Calculated properties

Task: estimate the PET-OMat-S (machine-learned potential) result for hexagonal-diamond Ge in P63/mmc.
Answer: volume 24 Å^3/atom
Experimentally, Ge (Fd-3m) has a volume of 22.63 Å³/atom (diffraction).

Task: estimate the r2SCAN+D3(BJ) result for AsSe2 in C2/m.
Answer: volume 25 Å^3/atom

Task: estimate the PBEsol result for ordered CsK0.5Rb0.5Te3 in Cm.
Answer: volume 40 Å^3/atom

Task: estimate the PBEsol result for NiPd5 in R32.
Answer: volume 14 Å^3/atom